Computed values

PBEsol gives tetragonal SrPbZrHfO6 (I-4) an enthalpy of formation of -3.0 eV atom⁻¹.
PET-OMat-S (machine-learned potential) predicts that trigonal CoNi2Si6 (cobalt nickel silicide) (P-3m1) has an enthalpy of formation of -0.4 eV atom⁻¹.
optB88-vdW predicts that a 2D sheet of rhombohedral GeBiSbTe4 (R3m) (1 monolayer) (remark: doubtful: it includes the strain energy of another functional's geometry) has an enthalpy of formation of -0.1 eV atom⁻¹.
r2SCAN gives cubic LiCuTi4S8 (lithium copper titanium sulfide) (F-43m) an enthalpy of formation of -1.5 eV atom⁻¹.
RPBE predicts that rhombohedral Nb-W-Co compound Nb2WCo9 (R3m) (remark: doubtful: it includes the strain energy of another functional's geometry) has an enthalpy of formation of -0.1 eV atom⁻¹.
r2SCAN gives tetragonal Ca2WSeO8 (I-4) (remark: doubtful: it includes the strain energy of another functional's geometry) an enthalpy of formation of -2.3 eV atom⁻¹.
PBE predicts that InGaSbAs (Pm) has an enthalpy of formation of -0.2 eV atom⁻¹.
LDA gives cubic VN (vanadium nitride) (F-43m) an enthalpy of formation of -1.2 eV atom⁻¹. As measured, VN (B1, Fm-3m) has a formation enthalpy of -1.126 eV/atom.
r2SCAN gives orthorhombic CsKSe3 (cesium potassium selenide) (Cmc2_1) (remark: doubtful: it includes the strain energy of another functional's geometry) an enthalpy of formation of -1.0 eV atom⁻¹.
vdW-DF-cx predicts that orthorhombic Co-Cu compound Co3Cu2 (Immm) (remark: doubtful: it includes the strain energy of another functional's geometry) has an enthalpy of formation of 0.1 eV atom⁻¹.
MS2 predicts that rhombohedral Al3InSb3N (R3m) (remark: doubtful: it includes the strain energy of another functional's geometry) has an enthalpy of formation of -0.1 eV atom⁻¹.
AM05 gives orthorhombic TiVSi4 (titanium vanadium silicide) (Amm2) (remark: doubtful: it includes the strain energy of another functional's geometry) an enthalpy of formation of -0.6 eV atom⁻¹.
LDA gives hexagonal WSi2 (P6222) (remark: doubtful: it includes the strain energy of another functional's geometry) an enthalpy of formation of -0.4 eV atom⁻¹. In the lab, WSi2 (MoSi2-type, C11b, I4/mmm) shows a formation enthalpy of -92 kJ/mol (298 K).
r2SCAN predicts that monoclinic Fe2CoPt2Mn2Ni (C2/m) (remark: doubtful: it includes the strain energy of another functional's geometry) has an enthalpy of formation of -0.2 eV atom⁻¹.
SevenNet-0+D3(BJ) (machine-learned potential) gives orthorhombic K2SnO3 (potassium tin oxide) (Pnma) an enthalpy of formation of -1.8 eV atom⁻¹.
PET-OMat-S (machine-learned potential) predicts that trigonal TaNbCN (P3m1) has an enthalpy of formation of -0.8 eV atom⁻¹.
r²SCAN+D3(BJ)-ATM gives a 2D sheet of TiSnS2TeSe an enthalpy of formation of -0.8 eV atom⁻¹.
PBEsol predicts that tetragonal ordered Sc0.6Ga0.4N (I4/mmm) has an enthalpy of formation of -1.3 eV atom⁻¹.
PBEsol+D3(BJ) predicts that Ca6SiGeO2 (Imm2) (remark: doubtful: it includes the strain energy of another functional's geometry) has an enthalpy of formation of -1.7 eV atom⁻¹.
PBE gives orthorhombic ordered In0.5Ga0.5N (Pmc2_1) (remark: doubtful: it includes the strain energy of another functional's geometry) an enthalpy of formation of -0.3 eV atom⁻¹.
PBE predicts that C54 TiSi2 (Fddd) (remark: doubtful: it includes the strain energy of another functional's geometry) has an enthalpy of formation of -0.6 eV atom⁻¹. Measurements on TiSi2 (Fddd) find a formation enthalpy of -171 kJ/mol (solute-solvent drop calorimetry).
PBE predicts that vacancy-ordered double perovskite Rb2SnBr6 (remark: doubtful: it includes the strain energy of another functional's geometry) has an enthalpy of formation of -1.3 eV atom⁻¹.
SevenNet-l3i5 (machine-learned potential) predicts that rhombohedral LuIn3Al4O12 (lutetium indium aluminum oxide) (R3) has an enthalpy of formation of -2.5 eV atom⁻¹.
MACE-MPA-0 (machine-learned potential) predicts that monoclinic MnFeP2S6 (C2) (remark: doubtful: it includes the strain energy of another functional's geometry) has an enthalpy of formation of -0.3 eV atom⁻¹.
r2SCAN gives orthorhombic Co-Ni-Pt-Cu compound Co4NiPt2Cu5 (Pmm2) (remark: doubtful: it includes the strain energy of another functional's geometry) an enthalpy of formation of 0.0 eV atom⁻¹.
MACE-MPA-0 (machine-learned potential) gives hexagonal Co-Cu-Ag compound Co2CuAg (P-6m2) an enthalpy of formation of 0.4 eV atom⁻¹.
r²SCAN+D4 predicts that trigonal Ga2NAs (P3m1) (remark: doubtful: it includes the strain energy of another functional's geometry) has an enthalpy of formation of -0.2 eV atom⁻¹.
PBE gives CaC2-type LaC2 an enthalpy of formation of -0.2 eV atom⁻¹. Experimentally, it has a formation enthalpy of -17 kcal/mol (298 K).
r2SCAN predicts that YMn6Sn2Si2Ge2 (P6/mmm) (remark: doubtful: it includes the strain energy of another functional's geometry) has an enthalpy of formation of -0.2 eV atom⁻¹.
PBEsol gives orthorhombic HfZrTi4V2Si8 (Cmmm) an enthalpy of formation of -0.5 eV atom⁻¹.
LDA predicts that orthorhombic Si2CGe (Pmn2_1) has an enthalpy of formation of 0.2 eV atom⁻¹.
LAK gives trigonal ordered Ge0.75Si0.25 (P3m1) (remark: doubtful: it includes the strain energy of another functional's geometry) an enthalpy of formation of 0.1 eV atom⁻¹.